Computed values

Within SevenNet-l3i5 (machine-learned potential), tetragonal Pt2Y2La2O [I4/mmm, tetragonal] is found to have an average volume per atom of 23.8 A^3/atom.
Within rMGGAC, triclinic GaInCu2Se3S [P1, triclinic] is found to have a mh* (harmonic average over directions) of 0.527 m_e.
Within r²SCANh, cubic Ca4H5F3 [P-43m, cubic] is found to have a calculated E_gap of 4.53 eV.
Measurements on LiBeAs (P4/nmm) find a volume of 14.57 Å³/atom (diffraction). LiBeAs [P63/mmc] was studied in WC, where its average volume per atom equals 13.1 A^3/atom.
monoclinic Ga4In3SbAs6 [Cm, monoclinic] was studied in DFT (LDA) (remark: doubtful: it includes the strain energy of another functional's geometry), where its enthalpy of formation equals -0.21 eV per atom.
Within AM05, rhombohedral C2Si3 [R3m, rhombohedral] is found to have an average DOS within approximately ±0.2 eV of the Fermi level of 0.143 states/eV per atom.
Within SCAN, fluorite-type CoSi2 [Fm-3m, cubic] is found to have an average DOS within approximately ±0.4 eV of the Fermi level of 0.300 states/eV per atom.
orthorhombic GaIn2Zn3Pd3Rh3 [Cmm2, orthorhombic] was studied in DFT-r2SCAN, where its mean bond length at the In site for 14-fold coordination equals 2.882 Å.